Calculated properties

1. hexagonal RbBaSb (#194): hybrid DFT (HSE06) atomic volume 42 Å3/atom
2. tetragonal ordered AuIn$_{0.5}$Ga$_{0.5}$Te$_2$ (#121): DFT-LDA atomic volume 30 Å3/atom
3. hexagonal W$_2$N (#194), +3% (10-10) biaxial strain: DFT (PBEsol) atomic volume 12 Å3/atom
4. monoclinic Ca$_3$WO$_6$ (#12), +3% [100] uniaxial strain: PET-MAD-S 1.6+D3(BJ) (machine-learned potential) atomic volume 13 Å3/atom [measured: unstrained Ca3WO6 (P21/c): volume = 12.91 Å³/atom (diffraction)]